formula  symmetry  case  lab value  theory  mean atomic volume [Å³ per atom]
CoB  Pnma  -0.8% biaxial strain in the (001) plane  unstrained CoB (Pnma): volume = 7.86 Å³/atom (diffraction)  LDA  7.3
Cu$_{6}$Ir$_{3}$Pt  P-6m2  under 8 GPa pressure  -  SevenNet-0 (machine-learned potential)  13.0